DFT results

CHGNet 0.3.0 (machine-learned potential) gives HfSn3Se8 in Cmmm, no. 65 (P = 2 GPa) (remark: doubtful: it relaxed to a cell whose proportions differ from the given one's by over 8%) a volume of 25.6 Å³ per atom.

GGA-PBE gives TiTaAl2 in P4/mmm a volume of 16.6 Å³ per atom.

EDIP (force field) predicts that 4H-carborundum in P6_3mc, no. 186 (+1% (11-20) biaxial strain) has a volume of 10.5 Å³ per atom. Measurements on unstrained SiC (R3m) find a volume of 10.33 Å³/atom (diffraction).

PET-OMat-S (machine-learned potential) predicts that In2GaAsSb2 in P3m1 has a volume of 32.1 Å³ per atom.